## BePb3S4 (P-43m)
DFT (PBEsol) results
calculated band gap Eg: 0.0 eV

## tetragonal Al2Ni3Zn (P4/mmm, tetragonal)
vdW-DF-C09 results
mean density of states in a window of roughly ±0.2 eV centred on EF: 0.461 states/eV per atom

## Y2SiWO8 (I-4)
mBJ results
conduction-band effective mass: 2.38 m0

## tetragonal CrMoN2 (P4/mmm, tetragonal), at 6 GPa
PBEsol+DMFT results
max. long-lived d moment (PM state): 2.157 μB
maximum instantaneous local moment of a d shell: 2.671 μB

## orthorhombic AuOSY (Cmme, orthorhombic), -1% biaxial strain in the (001) plane
hybrid DFT (HSE06) results
calculated band gap Eg: 1.1 eV

## monoclinic NbO6VZn (Cm, monoclinic), +1% uniaxial strain along [100]
DFT (PBEsol) results
volume: 12 A^3/atom

## orthorhombic lithium metathiogermanate (Imm2, orthorhombic)
DFT (PBEsol) results
conduction-band effective mass: 0.42 m0

## RuCo4Cu4 (I4/mmm)
DFT (r2SCAN) results
mean density of states in a window of roughly ±0.2 eV centred on EF: 0.731 states/eV per atom
spin polarisation near the Fermi level: -56.22 %
highest spin moment of any atom: 1.999 μB

## rhombohedral MoTi2V3 (R-3m, rhombohedral)
SevenNet-0 (machine-learned potential) results
remark: doubtful: it relaxed to a cell whose proportions differ from the given one's by over 8%
heat of formation: -0.1 eV per atom

## L12 Pt3Y
DFT (PBEsol) results
remark: without LO-TO splitting
highest Γ-point phonon frequency: 204 1/cm

## monoclinic fluorobenzoic acid (P21, monoclinic)
r2SCAN+rVV10 results
calculated Eg^dir: 2.489 eV

## monoclinic Hg2Mg3Se3Te2 (Cm, monoclinic)
MACE-MPA-0 (machine-learned potential) results
volume: 31 A^3/atom

## MnFe2Al4 (R-3m)
DFT (LDA) results
remark: doubtful: it includes the strain energy of another functional's geometry
heat of formation: -0.3 eV per atom

## tetragonal HfMn2Zn3 (P4/mmm, tetragonal)
r2SCAN+SOC results
remark: not the ground state
magnetic moment per atom: 1.2 μB per atom

## cubic Br6Rb2U (Fm-3m, cubic), +4.5% biaxial strain in the (001) plane
PET-OMat-S (machine-learned potential) results
strain energy per atom: 4.792 meV/atom
average in-plane stress (tensile positive): 0.377 GPa

## MnGe (P6/mmm), no spin
WC results
calculated band gap Eg: 0.0 eV
measured: MnGe (P213): band gap = 0 eV (a metal, no gap)